Calculated properties

When cubic ordered Hg₀.₇₅Cd₀.₂₅S (#215) (using the Pb₃CdS₄ cell parameters) is calculated with TASK, the optical absorption threshold at 10 per micron is 1.732 eV, the reflectance at 589 nm is 25.00 %, the index of refraction at 589 nm is 2.815, the k at 589 nm is 0.678, the index of refraction at 193 nm is 1.529 and the k at 193 nm is 0.058.
When tetragonal V-Mn-Al compound VMnAl₂ (#123) is calculated with DFT (PBEsol), the magnetic moment is 0.56 μ_B/atom.
When orthorhombic Ti₃TaCN (#38) is calculated with hybrid DFT (HSE06), the density of electronic states g(E) within roughly 0.2 eV on either side of the Fermi level is 0.325 states/eV per atom.
We ran DFT (r2SCAN) on tetragonal Cd₄CuO₅ (cadmium copper oxide) (#87) and found that its density of electronic states g(E) within roughly 0.2 eV on either side of the Fermi level is 0.100 states/eV per atom, its spin polarization near the Fermi level is -89.88 % and its maximum atom-resolved spin moment is 0.648 μB.
When UGe2 (Cmmm) (+4.5% biaxial strain in the (100) plane) is calculated with hybrid DFT (HSE06), the magnetic moment is 0.64 μ_B/atom. As measured, unstrained UGe2 (Cmmm) has a saturation moment per atom of 0.467 μB (low temperature).
We ran DFT (r2SCAN) on OsCoSn4 (I422) and found that its cell volume per atom is 19.0 A^3/atom.
We ran hybrid DFT (HSE06) on TaNbCo2Al4 (P-4m2) (remark: doubtful: it includes the strain energy of another functional's geometry) and found that its ΔEf is -0.09 eV atom⁻¹.
When RuAl3 (P63/mmc) is calculated with DFT (PBEsol), the density of electronic states g(E) within roughly 0.2 eV on either side of the Fermi level is 0.269 states/eV per atom.
We ran hybrid DFT (HSE06) on orthorhombic Ta-W-Mo compound Ta₆W₅Mo (#71) and found that its computed bandgap energy is 0.00 eV.
When tetragonal Ir-Ti-Cu-Al compound Ir₂TiCuAl₂ (#99) is calculated with PET-OMat-S (machine-learned potential), the ΔEf is -0.45 eV atom⁻¹.
When monoclinic K₃MgZn₂Sb₃O₁₂ (#5) is calculated with SevenNet-l3i5 (machine-learned potential), the cell volume per atom is 19.9 A^3/atom.
When tetragonal Nb-W-Mo compound NbW₄Mo₅ (#123) is calculated with PET-OMat-S (machine-learned potential), the Voigt–Reuss–Hill shear modulus is 121.0 GPa, the Hill Young's modulus EH is 314.4 GPa, the stiffness matrix element C11 is 454.2 GPa, the stiffness matrix element C12 is 165.7 GPa, the stiffness matrix element C13 is 163.0 GPa and the stiffness matrix element C33 is 450.0 GPa.
We ran SevenNet-0 (machine-learned potential) on tetragonal Ba₂Al₂O₅ (barium aluminum oxide) (#123) and found that its ΔEf is -2.80 eV atom⁻¹.
We ran r²SCAN+rVV10 on MgZn2Cl6 (C2/m) (-0.75% biaxial strain in the (001) plane) and found that its unit cell dimension a is 15.38 Å, its b-axis lattice constant is 3.538 Å, its length of lattice vector c is 7.184 Å, its density ρ is 3.208 g cm⁻³, its average nearest-neighbor distance ⟨dNN⟩ is 2.459 Å and its distance from zinc to the closest atom in its first coordination shell is 2.454 Å.
When trigonal VSn₃Se₅Te₃ (#156) is calculated with r²SCAN+rVV10, the density of electronic states g(E) within roughly 0.4 eV on either side of the Fermi level is 0.364 states/eV per atom, the spin polarization near the Fermi level is 39.71 % and the maximum atom-resolved spin moment is 1.686 μB.
When trigonal ordered In₀.₅Al₀.₅P₀.₅As₀.₅ (#156) is calculated with DFT (LDA), the computed bandgap energy is 1.00 eV.
When trigonal Cd₅ZnSSe₅ (#156) (-3% (0001) biaxial strain, out-of-plane dimension fixed) is calculated with SevenNet-0 (machine-learned potential), the energy relative to the unstrained structure is 16.72 meV/atom and the average in-plane normal stress (+ tensile, − compressive) is -3.292 GPa.
We ran DFT (PBEsol) on monoclinic Lu₅HfN₆ (lutetium hafnium nitride) (#12) and found that its density of electronic states g(E) within roughly 0.4 eV on either side of the Fermi level is 0.112 states/eV per atom.
We ran B3LYP on monoclinic YAlCl₆ (yttrium aluminum chloride) (#5) (under biaxial strain of +2% in the (001) plane) and found that its computed bandgap energy is 6.11 eV.
When monoclinic HgInSb (mercury indium antimonide) (#12) is calculated with DFT (r2SCAN), the cell volume per atom is 27.4 A^3/atom.
We ran PET-MAD-S 1.6 (machine-learned potential) on rhombohedral Pd-Cu compound Pd₆Cu (#148) and found that its ΔEf is -0.04 eV atom⁻¹.
When β-GaSe (P63/mmc) (+0.5% uniaxial strain along [0001]) is calculated with HSE06+D3, the computed bandgap energy is 1.96 eV. Experiment gives unstrained GaSe (P63/mmc) a band gap of 1.98 eV (295 K, optical absorption).
We ran MACE-MPA-0 (machine-learned potential) on CdSr2O3 (C2/c) and found that its isotropic aggregate VS is 3.035 km/s and its Debye temperature from elastic constants is 397.3 K.
When tetragonal HfNbO₄ (hafnium niobium oxide) (#113) is calculated with DFT (PBEsol), the ΔEf is -3.00 eV atom⁻¹.
We ran hybrid DFT (HSE06) on monoclinic Cr₃Te₂Se₂ (#12) (ferromagnetic (010) planes stacked antiferromagnetically) (remark: doubtful: it includes the strain energy of another functional's geometry) and found that its E − E(FM start) is 88.05 meV per Cr atom.
We ran DFT (PBEsol) on hexagonal La-Rh-Cd-Sn compound La₃RhCd₃Sn₂ (#189) and found that its density of electronic states g(E) within roughly 0.2 eV on either side of the Fermi level is 0.460 states/eV per atom.
When tetragonal Zr-Fe-Ir compound Zr₂FeIr (#123) (120° spiral magnetic order) is calculated with DFT (PBEsol), the computed bandgap energy is 0.00 eV.
When monoclinic Y₂ZnSnO₆ (yttrium zinc tin oxide) (#12) (2.5 GPa) is calculated with hybrid DFT (HSE06), the optical absorption threshold at 10 per micron is 6.102 eV, the reflectance at 589 nm is 10.68 %, the index of refraction at 589 nm is 1.971, the k at 589 nm is 0.000, the index of refraction at 193 nm is 2.537 and the k at 193 nm is 0.238.
When tetragonal Rb₂LiAuH₆ (rubidium lithium gold hydride) (#139) (-1% [100] uniaxial strain) is calculated with DFT (r2SCAN) (remark: doubtful: two programs disagree under PBEsol), the electron effective mass m* is 0.96 mₑ.
When triclinic Li₂HPSe₄ (#1) is calculated with hybrid DFT (HSE06), the computed bandgap energy is 2.77 eV.
We ran PET-MAD-S 1.6+D3(BJ) (machine-learned potential) on tetragonal GaBN₂ (#115) (-1% [110] uniaxial strain) and found that its cell volume per atom is 8.3 A^3/atom.
When rhombohedral Ce-Ir compound CeIr₃ (#166) (+1.6% [112̄0] uniaxial strain) is calculated with DFT (r2SCAN), the density of electronic states g(E) within roughly 0.4 eV on either side of the Fermi level is 1.412 states/eV per atom, the energy relative to the unstrained structure is 2.069 meV/atom and the applied uniaxial stress (σ > 0 for tension) is 2.401 GPa.